Q: What does AM05 give for NaCl-type SnSe?
A: The shear modulus (VRH average) is 32.16 GPa, the E_VRH is 80.41 GPa, the elastic constant C11 is 141.7 GPa, the elastic constant C12 is 9.60 GPa, the elastic constant C44 is 18.97 GPa and the Poisson's ratio (Hill) is 0.250.
In experiments on SnSe (Pnma), the shear modulus is 9.7 GPa (ultrasonic pulse echo), the Young's modulus is 26.4 GPa (ultrasonic pulse echo) and the Poisson's ratio is 0.37 (ultrasonic pulse echo).

Q: What does EAM (force field) give for CoNiAl3 intermetallic (R3m) ((0001) biaxial strain, ε = -1%)?
A: The elastic strain energy is 2.955 meV per atom and the ⟨σ∥⟩ (tension positive) is -3.679 GPa.

Q: What does DFT (LDA) give for lead zirconium titanium oxide (Pb2ZrTiO6) (P4mm) ((001) biaxial strain, ε = +0.5%)?
A: The average volume per atom is 13.1 A^3/atom.

Q: What does DFT-PBE give for PdPtSi2 (Pmn21)?
A: The D(E) averaged from about 0.2 eV below to about 0.2 eV above EF is 0.260 states/eV per atom.

Task: estimate the GFN1-xTB (tight binding) result for diamond-cubic Ge (Fd-3m).
Answer: shear modulus (VRH average) 33.09 GPa, E_VRH 85.64 GPa, elastic constant C11 104.1 GPa, elastic constant C12 51.92 GPa, elastic constant C44 38.78 GPa and Poisson's ratio (Hill) 0.294
Experiment gives it a shear modulus of 53.82 GPa (298 K, quasi-isotropic), a Young's modulus of 138 GPa, a C11 of 128.9 GPa (cubic, single crystal), a C12 of 48.3 GPa (single crystal, 300 K), a C44 of 67.7 GPa (diamond structure, 298 K) and a Poisson's ratio of 0.278 (diamond cubic, 125 to 375 K).

Task: estimate the DFT-PBE result for low quartz (SiO2) (biaxially strained by +2% in the (0001) plane, cell otherwise fixed).
Answer: ε(0) 4.5
In the lab, unstrained SiO2 (quartz, P3121) shows a static permittivity of 4.2.

Q: What does revPBE give for AlCuC2O6 (R-3) (remark: doubtful: it includes the strain energy of another functional's geometry)?
A: The formation energy is -1.41 eV atom⁻¹.

Q: What does PET-MAD-S 1.6 (machine-learned potential) give for lead germanide (PbGe2) (P-6m2)?
A: The shear modulus (VRH average) is 22.00 GPa, the E_VRH is 57.41 GPa, the elastic constant C11 is 81.35 GPa, the elastic constant C12 is 35.17 GPa, the elastic constant C13 is 29.04 GPa and the elastic constant C33 is 92.56 GPa.